Computed values

WMoC [R3m]
functional: SevenNet-l3i5 (machine-learned potential)
formation energy: -0.05 eV/atom

Mg3Be [P6_3/mmc]
functional: PBE
formation energy: 0.25 eV/atom

LiBeSb [P4/nmm]
functional: PET-OMAD-S (machine-learned potential)
formation energy: -0.25 eV/atom

TaWMo2 [P2/m]
functional: MACE-MPA-0 (machine-learned potential)
formation energy: -0.09 eV/atom

InBNSb [R3m]
functional: MACE-MPA-0 (machine-learned potential)
formation energy: 0.10 eV/atom

Nb3Ag [Pm-3m]
functional: PET-OMat-S (machine-learned potential)
formation energy: 0.25 eV/atom

Ta2Mo3 [R-3m]
functional: PBE
remark: doubtful: it includes the strain energy of another functional's geometry
formation energy: -0.17 eV/atom

ScAl2GaN4 [R-3m]
functional: PBEsol
formation energy: -1.20 eV/atom

CaMg2SbAs [P3m1], 1 + 1 superlattice
functional: PET-OMAD-S (machine-learned potential)
formation energy: -0.82 eV/atom

GeSiC2 [R3m]
functional: PBEsol
formation energy: 0.28 eV/atom

TiAg3 [P4/mmm]
functional: LAK
remark: doubtful: it includes the strain energy of another functional's geometry
formation energy: 0.20 eV/atom

Ta2NbCN2 [P-6m2]
functional: PET-MAD-S 1.6 (machine-learned potential)
formation energy: -1.07 eV/atom

GaAlSb2 [R3m]
functional: PET-OMAD-S (machine-learned potential)
formation energy: -0.12 eV/atom

Pb2SnS2Se [I4/mmm]
functional: PBEsol
formation energy: -0.51 eV/atom

NaNCO [R3m]
functional: PBEsol
formation energy: -0.97 eV/atom
measured: formation enthalpy -405 kJ/mol (298.15 K, critically evaluated thermochemical data)

chalcopyrite CuAlS2 [I-42d]
functional: LDA
formation energy: -0.94 eV/atom

Sr4SO3 [Pm-3m]
functional: LDA
formation energy: -2.83 eV/atom

PtCuAl2 [P-6m2]
functional: PET-OMAD-S (machine-learned potential)
formation energy: -0.43 eV/atom

NbZrTi2N4 [P4/mmm]
functional: PBEsol
formation energy: -1.69 eV/atom

B2 SrCd
functional: PET-OMat-S (machine-learned potential)
formation energy: -0.34 eV/atom

AlP2 [P6/mmm]
functional: AM05
formation energy: 0.28 eV/atom

wurtzite CdS [P6_3mc]
functional: LDA
formation energy: -0.68 eV/atom
measured: formation enthalpy -162 kJ/mol, or -0.84 eV/atom (α (hexagonal), 298 K)

Zr2TiC3 [P-3m1]
functional: rev-vdW-DF2
formation energy: -0.94 eV/atom

Ta2VWC2 [P3m1]
functional: MACE-MPA-0 (machine-learned potential)
formation energy: -0.46 eV/atom

ZrRuNiSi2 [I-4m2]
functional: r2SCAN
formation energy: -0.83 eV/atom

SiTi3N2 [Amm2]
functional: r2SCAN
formation energy: -1.12 eV/atom

Sc2GaAlN4 [R3m]
functional: PET-MAD-S 1.6 (machine-learned potential)
formation energy: -1.49 eV/atom

ordered Sn0.75Si0.25O2 [Immm]
functional: LDA
formation energy: -2.21 eV/atom

RuCu [P-6m2]
functional: r2SCAN
formation energy: 0.34 eV/atom

ordered Sc0.5In0.5N [R-3m]
functional: PBE
formation energy: -0.81 eV/atom

HfTiNbN3 [I4mm]
functional: vdW-DF-cx
remark: doubtful: it includes the strain energy of another functional's geometry
formation energy: -1.91 eV/atom

VNbCN [P3m1]
functional: PBEsol
formation energy: -0.84 eV/atom